Calculated properties

| Formula | Space group | System | Functional | Remark | Result | experiment |
|---|---|---|---|---|---|---|
| Hg$_{4}$SSe$_{3}$ | Pm, No. 6 | - | HSE | - | heat of formation -0.28 eV atom⁻¹ | - |
| Ga$_{4}$SbAsBi$_{2}$ | I$\bar{4}$, No. 82 | - | HSE | - | arithmetic mean of the Voigt and Reuss shear moduli 32.30 GPa; Young's modulus E in the Hill approximation 80.01 GPa; Γ-point frequency of the computational cell's topmost phonon branch 238.8 cm⁻¹; ΔE$_{mix}$ vs. I$\bar{4}$2d Ga$_{2}$SbBi and I$\bar{4}$2d Ga$_{2}$AsBi 5.226 meV per atom; ν$_{H}$ 0.238; polycrystalline longitudinal sound velocity 3.817 km s⁻¹ | - |
| MgGeS$_{2}$ | R$\bar{3}$m, No. 166 | - | GGA-PBEsol | - | lowest Γ-point phonon frequency excluding acoustic modes (imaginary reported as negative) 73.19 cm⁻¹ | - |
| Li$_{2}$Mg$_{2}$SbAs | P4mm, No. 99 | - | PBEsol+D3 | - | heat of formation -0.59 eV atom⁻¹ | - |
| TaCu | P4/nmm, No. 129 | - | r²SCAN | - | ρ$_{calc}$ 13.54 g/cc; nearest-neighbor distance averaged over all atoms 2.630 Å; length of lattice vector a 3.230 Å; unit-cell edge length c 5.750 Å; average Cu-site bond length (14 nearest neighbors) 2.845 Å | - |
| SnGe$_{3}$Si$_{8}$ | P3m1, No. 156 | - | PET-OMAD-S (machine-learned potential) | - | elastic constant C$_{44}$ 36.36 GPa; ν$_{H}$ 0.266; Vickers hardness (empirical model) 6.322 GPa; polycrystalline longitudinal sound velocity 6.049 km s⁻¹; speed of sound (shear waves, polycrystal) 3.418 km s⁻¹; Debye characteristic temperature from elastic data 405.9 K | - |
| CaMg5Bi4 | P-3m1 | - | GGA-PBEsol | - | elastic constant C$_{44}$ 17.67 GPa; ν$_{H}$ 0.296; polycrystalline longitudinal sound velocity 3.312 km s⁻¹; speed of sound (shear waves, polycrystal) 1.783 km s⁻¹; Debye characteristic temperature from elastic data 194.1 K | - |
| Sr3CaPt4Ga2 | C2 | - | r²SCAN+SOC | - | heat of formation -0.91 eV atom⁻¹ | - |
| Mg$_{3}$Zn$_{2}$Cu | Cmmm, No. 65 | - | HSE | - | theoretical E$_{gap}$ 0.00 eV | - |
| ZrTa2Ru | P4mm | - | PET-OMAD-S (machine-learned potential) | - | bulk modulus K 174 GPa | - |
| Cu2Sb-type MnAlGe | - | -2% biaxial strain in the (110) plane | MACE-MPA-0 (machine-learned potential) | - | lowest Γ-point phonon frequency excluding acoustic modes (imaginary reported as negative) 126.8 cm⁻¹ | - |
| Cs2HgBr | Cmcm | - | DFT-LDA | - | lowest Γ-point phonon frequency excluding acoustic modes (imaginary reported as negative) 14.12 cm⁻¹ | - |
| SrCaRh$_{4}$Sn$_{4}$ | Cmmm, No. 65 | - | PBEsol+DMFT | - | largest lasting magnetic moment of any d shell in the paramagnetic regime 0.048 Bohr magnetons; largest instantaneous d-shell moment m$_{inst}$ 1.136 Bohr magnetons; quasiparticle mass enhancement factor m*/m$_{b}$ 1.067 | - |
| GdSnS | P4/nmm, No. 129 | - | r²SCAN | - | DOS near E$_{F}$ (about ±0.2 eV) 0.383 states/eV per atom; spin polarization P close to the Fermi level -12.41 %; largest local spin magnetic moment μ$_{spin}$ 7.017 Bohr magnetons | - |
| BaZn2SiSn | I4mm | - | DFT-LDA | - | DOS near E$_{F}$ (about ±0.2 eV) 0.227 states/eV per atom | - |
| TaWNbRu | F-43m | - | r²SCAN | - | DOS near E$_{F}$ (about ±0.2 eV) 0.486 states/eV per atom | - |
| Ti$_{2}$Rh | I4/mmm, No. 139 | - | HSE | - | theoretical E$_{gap}$ 0.00 eV | Ti2Rh (phase not stated): band gap 0 eV (a metal, no gap) |
| Nb3C2 | P-3m1 | - | vdW-DF3-opt2 | - | DOS near E$_{F}$ (about ±0.2 eV) 0.573 states/eV per atom | - |
| Pd$_{2}$Cd$_{5}$Au | Cmmm, No. 65 | - | GGA-PBEsol | doubtful: the cell and its end members may not have kept one structure | ΔE$_{mix}$ vs. I4/mmm PdAu$_{3}$ and I4/mmm PdCd$_{3}$ -43.29 meV per atom | - |
| TiSi$_{4}$C$_{5}$ | R3m, No. 160 | - | r²SCAN | - | lowest Γ-point phonon frequency excluding acoustic modes (imaginary reported as negative) 100.8 cm⁻¹; directionally averaged lattice thermal conductivity κ$_{L}$ at 300 K 138.7 W/(m K); lattice thermal conductivity κ$_{⊥}$ (normal to c) at 300 K 187.7 W/(m K); κ$_{l}$,avg (300 K, no isotope scattering) 158.5 W/(m K) | - |
| Cs$_{2}$OsO$_{2}$F$_{4}$ | C2/m, No. 12 | +2.4% uniaxial strain along [001] | GGA-PBEsol | without LO-TO splitting | top zone-centre optical mode 927 cm⁻¹ | - |
| InGa$_{3}$P$_{3}$As | R3m, No. 160 | - | r²SCAN | - | theoretical E$_{gap}$ 0.77 eV | - |
| Sc$_{2}$Pd$_{2}$Zn | C2/m, No. 12 | - | HSE | - | atomic volume 18.2 Å³ per atom | - |
| RbMgAgTe2 | I-4m2 | - | r²SCAN | doubtful: two programs disagree under PBEsol | m$_{h}$* (harmonic average over directions) 0.904 m0 | - |
| CuS | P6$_{3}$mc, No. 186 | +1.2% biaxial strain in the (0001) plane | PET-OMat-S (machine-learned potential) | - | atomic volume 17.8 Å³ per atom | unstrained CuS (P63/mmc): volume 17.01 Å³/atom (diffraction) |
| L12 Fe$_{3}$Ge | - | +1.6% biaxial strain in the (001) plane | mBEEF | - | DOS near E$_{F}$ (about ±0.2 eV) 0.470 states/eV per atom; mean magnitude of the group velocity on the Fermi surface 4.628 10⁵ m/s; spin polarization P close to the Fermi level 6.88 %; largest local spin magnetic moment μ$_{spin}$ 2.618 Bohr magnetons; E$_{strain}$ 1.685 meV per atom; avg. in-plane stress (+ = tension) 1.740 GPa | unstrained Fe3Ge (Pm-3m): ordered moment 2.2 μB (for Fe, magnetization and Mossbauer spectroscopy) |
| Ti$_{6}$SnTe$_{2}$ | P$\bar{6}$2m, No. 189 | - | r²SCAN | - | magnetic moment 0.19 Bohr magnetons per atom | - |
| MgYNO | P4/mmm, No. 123 | - | r²SCAN+rVV10 | doubtful | m$_{h}$* (harmonic average over directions) 0.360 m0 | - |
| Ti$_{4}$SnGeAs$_{2}$Te$_{4}$ | I$\bar{4}$2m, No. 121 | - | rVV10 | doubtful: the cell and its end members may not have kept one structure | ΔE$_{mix}$ vs. P$\bar{4}$m2 Ti$_{2}$GeAsTe$_{2}$ and P$\bar{4}$m2 Ti$_{2}$SnAsTe$_{2}$ 20.22 meV per atom | - |
| Ti$_{2}$W$_{3}$CN$_{4}$ | P3m1, No. 156 | - | GGA-PBEsol | - | heat of formation -0.93 eV atom⁻¹ | - |
| hexagonal Pd$_{2}$Ge | - | - | r²SCAN | - | DOS near E$_{F}$ (about ±0.2 eV) 0.209 states/eV per atom | - |
| Ti$_{3}$WIn$_{2}$ | P4/mmm, No. 123 | - | HSE | doubtful: it includes the strain energy of another functional's geometry | heat of formation -0.19 eV atom⁻¹ | - |